Simulation summary

r2SCAN+rVV10 run on Pb₆MoO₆(BO₃)₂ (Cmcm, #63) (remark: without LO-TO splitting) finished: top zone-centre optical mode = 1309 cm⁻¹
DFT-r2SCAN run on CaCu5-type NdPt₅ (remark: without LO-TO splitting) finished: top zone-centre optical mode = 228 cm⁻¹
DFT-r2SCAN run on LiBrO₄·H₂O (C2/c, #15) (remark: without LO-TO splitting) finished: top zone-centre optical mode = 3664 cm⁻¹
DFT-r2SCAN run on B19 MoIr (Pmma, #51) (remark: without LO-TO splitting) finished: top zone-centre optical mode = 221 cm⁻¹
DFT-r2SCAN run on Rb₂PdC₂ (rubidium palladium carbide) (P3̄m1, #164) (remark: without LO-TO splitting) finished: top zone-centre optical mode = 1862 cm⁻¹ [observed: highest zone-centre phonon 1842 cm⁻¹ (powder, Raman)]
r2SCAN+U+rVV10 run on Bi₂CoO₃(SO₄) (Pbcm, #57) (remark: without LO-TO splitting) finished: top zone-centre optical mode = 1121 cm⁻¹
DFT-r2SCAN run on CaBiO(PO₄) (P1̄, #2) (remark: without LO-TO splitting) finished: top zone-centre optical mode = 1069 cm⁻¹
r2SCAN+rVV10 run on Cs₂SnS₃ (cesium tin sulfide) (C2/m, #12) (remark: without LO-TO splitting) finished: top zone-centre optical mode = 389 cm⁻¹
DFT-r2SCAN run on Cu2GeO3 (Imm2) (remark: has imaginary modes; without LO-TO splitting) finished: top zone-centre optical mode = 724 cm⁻¹
r2SCAN+U run on SmTiO3 (Pnma) (remark: without LO-TO splitting) finished: top zone-centre optical mode = 648 cm⁻¹
DFT-r2SCAN run on ZrSn(PO4)2 (C2/m) (remark: has imaginary modes; without LO-TO splitting) finished: top zone-centre optical mode = 1184 cm⁻¹
DFT-r2SCAN run on Ba2MgB2S6 (R-3m) (remark: has imaginary modes; without LO-TO splitting) finished: top zone-centre optical mode = 838 cm⁻¹
DFT-r2SCAN run on ScInO₃ (scandium indium oxide) (Pnma, #62) (remark: has imaginary modes; without LO-TO splitting) finished: top zone-centre optical mode = 663 cm⁻¹
r2SCAN+rVV10 run on SCl₂ (sulphur dichloride) (P2₁2₁2₁, #19) (remark: without LO-TO splitting) finished: top zone-centre optical mode = 513 cm⁻¹
DFT-r2SCAN run on BaCr4S7 (P21/c) (remark: without LO-TO splitting) finished: top zone-centre optical mode = 393 cm⁻¹
DFT-r2SCAN run on BiNbO₄ (bismuth niobate) (C2/c, #15) (remark: without LO-TO splitting) finished: top zone-centre optical mode = 759 cm⁻¹ [observed: BiNbO4 (Pnna): highest zone-centre phonon 894 cm⁻¹ (powder, Raman scattering at room temperature)]
r2SCAN+rVV10 run on TbFe(CN)6·4H2O (Cmcm) (remark: without LO-TO splitting) finished: top zone-centre optical mode = 3749 cm⁻¹
DFT-r2SCAN run on NaGdMgWO₆ (P2₁, #4) (remark: without LO-TO splitting) finished: top zone-centre optical mode = 865 cm⁻¹
r2SCAN+U run on NaFe₂(HPO₄)(PO₄) (P1̄, #2) (remark: without LO-TO splitting) finished: top zone-centre optical mode = 2976 cm⁻¹
DFT-r2SCAN run on Sr₂BiVO₆ (strontium bismuth vanadium oxide) (Cmc2₁, #36) (remark: without LO-TO splitting) finished: top zone-centre optical mode = 850 cm⁻¹
DFT-r2SCAN run on Ca₂InRhO₆ (calcium indium rhodium oxide) (P2₁/c, #14) (remark: without LO-TO splitting) finished: top zone-centre optical mode = 694 cm⁻¹
r2SCAN+U run on BaFeTeO6 (P312) (remark: Force constants that were fitted to randomly displaced supercells do give a clearly imaginary mode, which these waves may have missed; without LO-TO splitting) finished: top zone-centre optical mode = 707 cm⁻¹
DFT-r2SCAN run on Heusler LuPd₂In (Fm3̄m, #225) (remark: without LO-TO splitting) finished: top zone-centre optical mode = 136 cm⁻¹
DFT-r2SCAN run on Mg₄HgS₅ (magnesium mercury sulfide) (R3m, #160) (remark: without LO-TO splitting) finished: top zone-centre optical mode = 406 cm⁻¹
DFT-r2SCAN run on KNaThF₆ (potassium sodium thorium fluoride) (P3̄, #147) (remark: without LO-TO splitting) finished: top zone-centre optical mode = 480 cm⁻¹
DFT-r2SCAN run on NaCaSiO₃(OH) (P2₁, #4) (remark: without LO-TO splitting) finished: top zone-centre optical mode = 2547 cm⁻¹
DFT-r2SCAN run on CsSbO₂ (C2/c, #15) (remark: without LO-TO splitting) finished: top zone-centre optical mode = 626 cm⁻¹
r2SCAN+U run on Bi₁₂MnO₂₀ (bismuth manganese oxide) (C2, #5) (remark: without LO-TO splitting) finished: top zone-centre optical mode = 695 cm⁻¹
DFT-r2SCAN run on Er(SeO₃)F (P2₁/c, #14) (remark: without LO-TO splitting) finished: top zone-centre optical mode = 841 cm⁻¹
r2SCAN+U run on Tl₃Co(NO₂)₆ (thallous cobaltinitrite) (Fm3̄, #202) (remark: without LO-TO splitting) finished: top zone-centre optical mode = 1419 cm⁻¹
DFT-r2SCAN run on ZnRh₂Se₄ (zinc rhodium selenide) (Fd3̄m, #227) (remark: without LO-TO splitting) finished: top zone-centre optical mode = 271 cm⁻¹
DFT-r2SCAN run on NaNd₂IrO₆ (sodium neodymium iridium oxide) (P2₁/c, #14) (remark: without LO-TO splitting) finished: top zone-centre optical mode = 685 cm⁻¹